NiSeS (space group R-3m) / r2SCAN+D3(BJ) / cell parameter a 3.480 Å / crystallographic density Dx 5.539 g cm⁻³ / average nearest-neighbour interatomic distance 2.306 Å
Ba3MoO6 (space group R-3) / r²SCAN / C44 16.58 GPa / isotropic Poisson ratio (VRH) 0.383 / aggregate compressional wave velocity VP 4.620 km s⁻¹ / transverse wave speed cT in a polycrystalline solid 2.010 km s⁻¹ / θD from the mean sound velocity 256.0 K
AlGa5P4As2 (space group Cm) / HSE06 / calculated largest gap near EF 2.133 eV / calculated highest occupied to lowest unoccupied eigenvalue gap 2.133 eV
CuAgO2(010) surface (space group P21/c), 8.2 Å thick film / r2SCAN+D4+SOC / work function φ 5.80 eV
Zr4VN4 (space group I4/m), (101) surface, 7.6 Å film / r2SCAN+rVV10 / work function φ 3.35 eV
Zn4Ni4Co4ZrHf3 (space group P-43m) / HSE06 / density of states within about 0.4 eV of the Fermi energy 0.545 states/eV per atom
Y2PtNiC (space group P4/mmm), neutral Pt vacancy, 30-atom cell / r²SCAN / average outward displacement of the defect's nearest neighbors 0.041 Å / largest host-atom relaxation distance 0.043 Å
BiMgBaF (space group P4/nmm) / DD-r2SCANH / calculated largest gap near EF 2.053 eV / calculated highest occupied to lowest unoccupied eigenvalue gap 2.053 eV; vs experimental value: band gap = 0.9 eV (LaOAgS-type (1111) tetragonal, powder, diffuse reflectance)
TaHfSc2C4 (space group P2/m) / PBEsol / density of states within about 0.4 eV of the Fermi energy 0.312 states/eV per atom
Ca3Pd2Sn3 (space group C2/m), (010) surface, 11.5 Å film / HSE12s (remark: doubtful: it includes the strain energy of another functional's geometry) / specific surface energy 1.12 J/m²
Ir4PtAl5 (space group P4/mmm), Ge substituting for Al (next to 8 Ir), 1 in 20 / r²SCAN / cell parameter a 2.915 Å / length of lattice vector c 16.12 Å / mean distance between the dopant and its 8 nearest neighbours 2.583 Å / relative change in volume per atom 0.403 %
PdNF (space group P-1), neutral F vacancy, 36-atom cell, from the pure elements / PBEsol / defect formation enthalpy ΔHf 2.89 eV
Al8P5BiAs2 (space group Pm) / HSE06 / mean separation ⟨d⟩ between arsenic and its 4 closest neighbors 2.456 Å / mean separation ⟨d⟩ between bismuth and its 4 closest neighbors 2.637 Å
AlNiPdHf(10-10) surface (space group P63mc), 10.8 Å thick film / HSE06 / work function φ 3.79 eV
NbVO4 (space group Pmma), cobalt on the vanadium site (Co_V), sublattice concentration 1/4 / PBEsol (remark: doubtful) / substitution energy E_sub 3.00 eV
BiZr2Sc(001) surface (space group Cmcm), 8.5 Å thick film / r2SCAN+SOC / density of states within about 0.2 eV of the Fermi energy 1.085 states/eV per atom